DFT results

## LaYAgCu, (110)-oriented film, slab thickness of about 8 Å
HSE12s results
calculated band gap: 0.00 eV

## YAgSSe (space group P21), (100) face, slab thickness = 12.5 Å
DFT-PBEsol results
ionization potential: 5.35 eV

## TaRhNiCu (space group I-4m2), (100) face, slab thickness = 7.6 Å
DFT (LDA) results
density of states N(E) averaged over approximately EF ± 0.2 eV: 0.865 states/eV per atom

## Tl4InI5, (010) film, about 10 Å thick, with Au for the outermost In
DFT (r2SCAN) results
ionization potential: 5.22 eV

## Ta3Mo (space group I4/mmm), (100) face, slab thickness = 4.6 Å
hybrid DFT (HSE06) results
WF: 4.66 eV

## LaMn2BSi2 (space group P4/mmm), Si_Mn (q = 0), 24 atoms per supercell, pure elements as reference
DFT-PBEsol results
ΔEf: 2.03 eV

## Zr3SSe5 (space group P3m1), V_S (q = 0), 36 atoms/cell
r²SCAN+D3(BJ) results
mean radial displacement of the defect's first coordination shell (positive outward): 0.079 Å
largest displacement magnitude among host-lattice atoms: 0.083 Å

## TiSb3P (space group Pm)
DFT (r2SCAN) results
remark: doubtful: the cell and its end members may not have kept one structure
mixing enthalpy with respect to Cmmm TiP4 and Cmmm TiSb4: 39.42 meV atom⁻¹

## Ru2CoAl2 (space group I4/mmm), (001) face, slab thickness = 14.0 Å
DFT-PBEsol results
specific surface energy: 1.41 J/m2

## Mn3Co (space group Fm-3m)
DFT-PBEsol results
remark: doubtful; without LO-TO splitting
highest Γ-point phonon frequency: 279 cm^-1

## Hf2Ge (space group I4/mcm)
DFT-PBEsol results
lattice parameter a: 6.554 Å
c-axis lattice parameter: 5.247 Å
expt.: a = 6.58, c = 5.37 Å (CuAl2 type)

## InAl5 (space group P4/mmm), (110) face, slab thickness = 10.4 Å
hybrid DFT (HSE06) results
remark: doubtful: it includes the strain energy of another functional's geometry
specific surface energy: 0.66 J/m2

## BaSF (space group C2/m), (100) face, slab thickness = 11.7 Å
hybrid DFT (HSE06) results
calculated lowest direct bandgap: 2.935 eV
expt.: bulk BaSF (C2/m): band gap 2.7 eV (optical reflectance)

## Sc2Pd2Sn (space group P4/mbm), (100) face, slab thickness = 15.0 Å
r²SCAN+SOC results
density of states N(E) averaged over approximately EF ± 0.2 eV: 0.479 states/eV per atom

## Ti3Ir2Zn3 (space group P-62m)
MACE-MPA-0 (machine-learned potential) results
remark: without LO-TO splitting
highest Γ-point phonon frequency: 243 cm^-1

## Sc3Zn4Si2 (space group P31m)
DFT-PBEsol results
density of states N(E) averaged over approximately EF ± 0.4 eV: 0.364 states/eV per atom